DFT results

ordered Mg$_{0.5}$Zn$_{0.5}$O in P3m1, no. 156, -0.5% (0001) biaxial strain by PBE -> computed minimum direct energy gap 1.555 eV [experiment: Mg0.5Zn0.5O (alloy, P63mc): band gap 4.5 eV (film)]
BiAlO3 in R3m by HSE06@PBE -> computed minimum direct energy gap 3.967 eV
luzonite Ga$_{0.75}$Al$_{0.25}$As in P$\bar{4}$3m, no. 215, at a pressure of 6 GPa by HSE06 -> computed minimum direct energy gap 2.002 eV [experiment: Ga0.75Al0.25As (alloy, F-43m): band gap 1.81 eV (film, 300 K, direct, reflectivity)]
ZrS$_2$ (zirconium sulfide) in P$\bar{3}$m1, no. 164 by PBE+D3(BJ) -> computed minimum direct energy gap 1.413 eV
In$_2$Ga$_3$Al$_3$N$_8$ (indium gallium aluminum nitride) in Pm, no. 6, strained +2.25% in shear between [001] and [010] by PBE -> computed minimum direct energy gap 0.992 eV
Mn$_4$O$_3$S$_3$ in R32, no. 155, +3% biaxial strain in (0001), no Poisson relaxation by HSEsol (remark: doubtful: the step to a band edge, which was taken from another method's bands, may not hold here) -> computed minimum direct energy gap 1.112 eV
NaCu$_2$Br$_3$ (sodium copper bromide) in Cmcm, no. 63 by HSEsol -> computed minimum direct energy gap 2.922 eV
Ca$_3$SiSe in P3m1, no. 156 by HSEsol -> computed minimum direct energy gap 1.431 eV